First-principles data

Compound  Symmetry  System  experiment  Functional  Remark  Result
rutile CrO2  P42/mnm, no. 136  -  saturation moment per atom 0.653 μB (powder)  BLYP  -  magnetic moment per atom 0.7 μB/atom
rock-salt CaS  Fm-3m, no. 225  -  zone-centre TO phonon 229 cm⁻¹  OFR2  -  TO phonon frequency at Γ 235 1/cm
Rh2S3  Pbcn  -  formation enthalpy -0.54 eV/atom (298 K, thermochemical tables)  HSEsol  -  ΔE_f -0.8 eV atom⁻¹
FeSO4  Pnma  -  -  r2SCAN0  -  calculated band gap 5.4 eV
OsO4  C2/c, no. 15  -  OsO4 (C2): volume 16.43 Å³/atom (diffraction)  r2SCAN+rVV10  -  atomic volume 15 Å3/atom
Sr2Nb2O7  Cmc21  on the r2SCAN+rVV10 structure  -  r2SCAN  -  ε_∞ 4.38
Co2MnGe  Fm-3m, no. 225  -  a = 5.745 Å (Cu2MnAl type)  PBEsol  -  a 5.653 Å
full-Heusler Mn2VGa  -  -  volume 14.15 Å³/atom (diffraction)  BEEF-vdW  -  atomic volume 12 Å3/atom
B11 TiAu  P4/nmm, no. 129  -  a = 3.33 Å (TiCu type (B11), room-temperature phase)  r2SCAN  -  a 3.326 Å; length of lattice vector c 6.085 Å
mullite-type BiMn2O5  -  -  bulk modulus 138 GPa (synchrotron powder XRD in diamond anvil cell)  PBE  -  incompressibility 134 GPa
HgF2  Fm-3m, no. 225  -  formation enthalpy -405 kJ/mol (298 K)  r2SCAN+rVV10, corrected for spin-orbit coupling  -  ΔE_f -1.6 eV atom⁻¹
Na3VB6O13  P212121  -  a = 7.736, b = 10.188, c = 12.57 Å (273 K, diffraction, on the paper's own axes)  PBE0  it relaxed far from the starting structure  a 7.701 Å; cell length b 10.231 Å; length of lattice vector c 12.702 Å